First-principles data

crystal & space group & system & method & remark & result & experimental value \\
\hline
RbZnAs & P63/mmc & - & TASK & - & calculated minimum direct band gap 1.471 eV & - \\
ordered Ba0.5Sr0.5O & P4/mmm & - & r²SCAN+rVV10 & - & average volume per atom 19.1 Å^3/atom & - \\
Eu2H3Br & P-3m1 & - & vdW-DF-cx+U+SOC & - & calculated band gap 0.54 eV & - \\
C14H14Cl2ZnN2O & P-1 & - & PBEsol+D3(BJ) & doubtful & hole effective mass mh* harmonically averaged over directions 2.267 mₑ & - \\
HfNi2Zn & P4/mmm & - & DFT-LDA & - & electronic density of states near the Fermi level (within about 0.2 eV) 0.640 states/eV per atom; mean carrier speed at the Fermi energy 4.025 10⁵ m/s; VRH shear modulus G 58.18 GPa; modulus of elasticity (Hill average) 158.5 GPa; c11 224.9 GPa; c12 170.5 GPa & - \\
AuBiO2 & P63/mmc & - & TASK & - & me* 0.48 mₑ & - \\
SrCdF4 & I41/a & - & HSE06 hybrid DFT & - & calculated band gap 6.57 eV & - \\
SrPbCu2As2 & P-3m1 & on the lattice of SrCaCu2As2 & HSE06 hybrid DFT & - & calculated band gap 0.00 eV & - \\
C12H12Br4CuN2 & P-1 & at a pressure of 4 GPa & r²SCAN+D3(BJ) & - & a-axis lattice constant 6.107 Å; b-axis length 7.352 Å; lattice parameter c 7.869 Å; theoretical density 2.949 g/cc; average distance from each atom to its closest neighbor 1.302 Å; shortest Cu nearest-neighbour distance 2.377 Å & C12H12Br4CuN2 (P-1): a = 6.244, b = 7.459, c = 9.59 Å (single crystal, 120 K, single-crystal X-ray diffraction, on the paper's own axes) \\
Gd3SnN & Pm-3m & - & HSE06 hybrid DFT & - & calculated band gap 0.00 eV & - \\
Zr10NbW & P-1 & - & PET-OMat-S (machine-learned potential) & - & lowest optical phonon frequency at Γ (imaginary shown as negative) 36.06 1/cm & - \\
Ag2SnSTe2 & P3m1 & - & HSE06 hybrid DFT & - & bulk modulus 57 GPa & - \\
C4H6O2Te2 & P-1 & - & DFT-LDA & doubtful: it includes the strain energy of another functional's geometry & formation energy -0.37 eV per atom & - \\
Pd2NiIn & P4/mmm & with the lattice vectors of Pd2AuIn & WC & - & electronic density of states near the Fermi level (within about 0.2 eV) 1.001 states/eV per atom; mean carrier speed at the Fermi energy 2.526 10⁵ m/s; spin polarization P close to the Fermi level -55.62 %; largest local spin magnetic moment μ_spin 0.493 μB & - \\
CoNiCu & P3m1 & at a pressure of 4 GPa & DFT-LDA & - & average volume per atom 10.2 Å^3/atom & - \\
ordered PbZr0.5Ti0.5N2 & P4mm & - & HSE06 hybrid DFT & - & me* 0.31 mₑ & - \\